| formula | space group | system | theory | average volume per atom [A^3/atom] | experimental value |
|---|---|---|---|---|---|
| nitratine (NaNO3) | R-3c | at p = 2 GPa | DFT-PBEsol | 11.7 | NaNO3 (R-3c) at ambient pressure: volume = 12.48 Å³/atom (293 K, diffraction) |
| NbScO4 | P-4m2 | - | DFT-PBE | 10.8 | - |
| Ta3WS7Se | P3m1 | - | PBE+D3(BJ) | 18.8 | - |
| CeSb | Fm-3m | (001)-plane biaxial strain: +1% | DFT-PBEsol | 31.2 | - |
| α-Ti | P63/mmc | -2.4% biaxial strain in the (0001) plane | EAM (force field) | 17.3 | unstrained Ti (P63/mmc): volume = 17.64 Å³/atom (diffraction) |
| ordered Sc0.5In0.5N | P-3m1 | - | PET-MAD-S 1.6 (machine-learned potential) | 11.9 | - |
| fluorite-type MgF2 | - | -1% [110] uniaxial strain | vdW-DF-cx | 10.4 | unstrained MgF2 (P42/mnm): volume = 10.88 Å³/atom (diffraction) |
| monoclinic ZrO2 | P21/c | +0.75% uniaxial strain along [010] | rigid-ion Morse (force field) | 11.8 | unstrained ZrO2 (P21/c): volume = 11.72 Å³/atom (diffraction) |
| CsRbMgSe2 | P-4m2 | - | DFT-PBEsol | 34.5 | - |
| wurtzite GaAs | - | -1.6% [1-100] uniaxial strain | Tersoff (force field) | 22.4 | unstrained GaAs (F-43m): volume = 22.59 Å³/atom (diffraction) |
| PtK2SeS | Pmmm | (001)-plane biaxial strain: -2.4% | DFT-PBE | 25.8 | - |
| NiCu7 | Fm-3m | (001)-plane biaxial strain: -2.4% | EAM (force field) | 11.6 | - |